Simulation summary

caesium dimolybdate (space group No. 15) by DFT-r2SCAN → mean atomic volume 22 Å³/atom; vs observed: Cs2Mo2O7 (P21/c): volume = 19.39 Å³/atom (293 K, diffraction)
LuTaN2 (space group P63/mmc) by DFT-r2SCAN → mean atomic volume 12 Å³/atom
NaTl3 (space group Pm-3m) by DFT-r2SCAN → mean atomic volume 28 Å³/atom
YZr2 (space group No. 191) by DFT-PBEsol → mean atomic volume 25 Å³/atom
Cs2GaReO6 (space group No. 2) by DFT-r2SCAN → mean atomic volume 22 Å³/atom
PrPd2Bi (space group No. 225) by DFT-PBEsol → mean atomic volume 21 Å³/atom
ordered In2Te2Se0.5S0.5 (space group No. 1) by r2SCAN+rVV10 → mean atomic volume 33 Å³/atom
K2HfF6 (space group P-3) by r2SCAN+rVV10 → mean atomic volume 15 Å³/atom
Mg2B (space group Pnma) by DFT-PBEsol → mean atomic volume 15 Å³/atom
SrPb2Cl6 (space group P-62m) by vdW-DF-cx → mean atomic volume 25 Å³/atom
Hf3SbTe3 (space group No. 176) by DFT-PBEsol → mean atomic volume 29 Å³/atom
Zn2BeO3 (space group No. 36) by DFT-HSE06 → mean atomic volume 10 Å³/atom
Zr3Fe8In (space group No. 115) by DFT-r2SCAN → mean atomic volume 15 Å³/atom
Li2HgI4 (space group No. 82) by DFT-HSE06 → mean atomic volume 38 Å³/atom
ordered CsBr0.5Cl2.5 (space group No. 26) by r2SCAN+rVV10 → mean atomic volume 33 Å³/atom
MnH3AsO6 (space group P63) by r2SCAN+rVV10 → mean atomic volume 9 Å³/atom